Simulation summary

Within r²SCAN, TiRhGa in F-43m is found to have an atomic volume of 17.3 Å³/atom.
Within r²SCAN, AlTiTaO6 in P-421m is found to have an atomic volume of 10.4 Å³/atom.
Within r²SCAN, cubic Bi3In in Im-3m is found to have an atomic volume of 32.7 Å³/atom.
Experiment gives LaN (Fm-3m) a volume of 18.30 Å³/atom (diffraction). Within r2SCAN+rVV10, rock-salt LaN in Fm-3m is found to have an atomic volume of 18.5 Å³/atom.
Within r2SCAN+rVV10, monoclinic CuCsBr4 in P21/c is found to have an atomic volume of 33.7 Å³/atom.
rhombohedral Sn2Na2O3 in R32 was studied in r²SCAN, where its atomic volume equals 17.6 Å³/atom.
orthorhombic ZnRuCoB2 in Amm2 was studied in r2SCAN+rVV10, where its atomic volume equals 9.7 Å³/atom.
Cd2BiI in R-3m was studied in r²SCAN, where its atomic volume equals 38.6 Å³/atom.
Measurements on PtO (P42/mmc) find a volume of 12.34 Å³/atom (diffraction). Within r2SCAN+rVV10, PtS-type PtO is found to have an atomic volume of 12.7 Å³/atom.
tetragonal BePtSi in I-42d was studied in r²SCAN, where its atomic volume equals 14.1 Å³/atom.
Measurements on AuI (P42/ncm) find a volume of 32.48 Å³/atom (diffraction). Within HSE06+D3, AuI in P4/nmm is found to have an atomic volume of 27.6 Å³/atom.
Within r²SCAN, AlTaWO7 in R3m is found to have an atomic volume of 19.5 Å³/atom.
Within r2SCAN+rVV10, monoclinic NbICl4 in C2/c is found to have an atomic volume of 29.4 Å³/atom.
RbY2CuSe4 in Cmcm was studied in r2SCAN+rVV10, where its atomic volume equals 25.9 Å³/atom.
Within r2SCAN+rVV10, orthorhombic Au2K2S3 in Cmcm is found to have an atomic volume of 26.2 Å³/atom.
orthorhombic Ni2SiP in Pmn21 was studied in GGA-PBEsol, where its atomic volume equals 11.8 Å³/atom.